Simulation summary

1. Sn4Cu2Pd in R-3m, No. 166: DFT (r2SCAN) DOS near EF (about ±0.2 eV) 0.361 states/eV per atom
2. Ni3Si in Pm-3m, No. 221, +2% biaxial (110) strain at constant perpendicular cell length: DFT (LDA) DOS near EF (about ±0.2 eV) 0.555 states/eV per atom, average electron speed at the Fermi level 1.477 10⁵ m/s, strain energy per atom 14.35 meV atom⁻¹, ⟨σ∥⟩ (tension positive) 10.82 GPa
3. Al4CuMn3 in Pmmm, No. 47, biaxial ε∥ = -1.2%, (001) plane: BLYP DOS near EF (about ±0.2 eV) 0.800 states/eV per atom, DOS spin polarization near EF -50.38 %, largest on-site spin moment 1.829 Bohr magnetons
4. ScWMo4 in C2/m, -2% uniaxial strain along [001]: DFT (r2SCAN) DOS near EF (about ±0.2 eV) 0.612 states/eV per atom, strain energy per atom 6.958 meV atom⁻¹, tension-positive uniaxial stress -6.791 GPa
5. Cr4ScC4 in I4/m, No. 87, at a pressure of 2 GPa: DFT (PBEsol) DOS near EF (about ±0.2 eV) 0.754 states/eV per atom
6. Al2Ag3PdZr2 in P3m1, No. 156: DFT (r2SCAN) DOS near EF (about ±0.2 eV) 0.468 states/eV per atom
7. Al5NiCu4 in P4/mmm, No. 123: DFT (PBEsol) DOS near EF (about ±0.2 eV) 0.235 states/eV per atom
8. NiIr3Ge4 in Pm, No. 6: BEEF-vdW DOS near EF (about ±0.2 eV) 0.353 states/eV per atom
9. In4GaP4Bi in R3m, No. 160, -3% biaxial (0001) strain at constant perpendicular cell length: SCAN+rVV10 DOS near EF (about ±0.2 eV) 0.152 states/eV per atom
10. Cu2Pt2IrCo in C2/m, No. 12: DFT (LDA) DOS near EF (about ±0.2 eV) 1.101 states/eV per atom, DOS spin polarization near EF -43.07 %, largest on-site spin moment 1.780 Bohr magnetons
11. Li3Ga in Fm-3m: BEEF-vdW DOS near EF (about ±0.2 eV) 0.398 states/eV per atom, average electron speed at the Fermi level 8.079 10⁵ m/s
12. Ni2SSe in P-4m2, No. 115: PBEsol+SOC DOS near EF (about ±0.2 eV) 0.634 states/eV per atom
13. GaIrCa2O6 in C2/m, No. 12, +1.5% biaxial (010) strain at constant perpendicular cell length: DFT (PBEsol) DOS near EF (about ±0.2 eV) 0.542 states/eV per atom, DOS spin polarization near EF -38.77 %, largest on-site spin moment 0.915 Bohr magnetons, strain energy per atom 5.996 meV atom⁻¹, ⟨σ∥⟩ (tension positive) 5.959 GPa
14. AgPt4Ba in F-43m, No. 216: PBEsol+SOC DOS near EF (about ±0.2 eV) 0.444 states/eV per atom
15. Ni4ZrSb in F-43m, No. 216: DFT (PBEsol) DOS near EF (about ±0.2 eV) 0.632 states/eV per atom, DOS spin polarization near EF -31.80 %, largest on-site spin moment 0.255 Bohr magnetons
16. Ga5NiLu in P4/mmm, No. 123: DFT (PBEsol) DOS near EF (about ±0.2 eV) 0.367 states/eV per atom, G_VRH 50.25 GPa, VRH Young's modulus 128.0 GPa, second-order elastic constant C11 182.3 GPa, second-order elastic constant C12 35.47 GPa, second-order elastic constant C13 59.77 GPa
17. VRh in P4/mmm, at 6 GPa: AM05 DOS near EF (about ±0.2 eV) 1.044 states/eV per atom, average electron speed at the Fermi level 4.570 10⁵ m/s
18. LaGe in Cmcm, No. 63: r2SCAN+SOC DOS near EF (about ±0.2 eV) 0.798 states/eV per atom, average electron speed at the Fermi level 3.171 10⁵ m/s
19. Ga5InAg4 in Cm, No. 8: DFT (PBEsol) DOS near EF (about ±0.2 eV) 0.320 states/eV per atom
20. B2 AlFe, under uniaxial strain of +2% in the [110] direction, other dimensions fixed: DFT (PBEsol) DOS near EF (about ±0.2 eV) 1.122 states/eV per atom, average electron speed at the Fermi level 3.069 10⁵ m/s, DOS spin polarization near EF -74.88 %, largest on-site spin moment 0.746 Bohr magnetons, strain energy per atom 5.017 meV atom⁻¹, tension-positive uniaxial stress 6.768 GPa [measured: unstrained AlFe (Pm-3m): ordered moment = 0 μB (for Fe)]
21. Hf4Fe3Co in P4/mmm: DFT (PBEsol) DOS near EF (about ±0.2 eV) 0.656 states/eV per atom, DOS spin polarization near EF 37.06 %, G_VRH 70.73 GPa, VRH Young's modulus 187.8 GPa, second-order elastic constant C11 305.4 GPa, second-order elastic constant C12 119.8 GPa
22. Cu2Ge2SSe3 in Cmmm, No. 65, keeping the Sn2Ge2SSe3 lattice: DFT (r2SCAN) DOS near EF (about ±0.2 eV) 0.778 states/eV per atom
23. AlSb in Cm, No. 8: PBEsol+D3(BJ) (remark: doubtful) DOS near EF (about ±0.2 eV) 0.311 states/eV per atom
24. MoCrV8 in C2/m, No. 12: DFT (PBEsol) DOS near EF (about ±0.2 eV) 1.363 states/eV per atom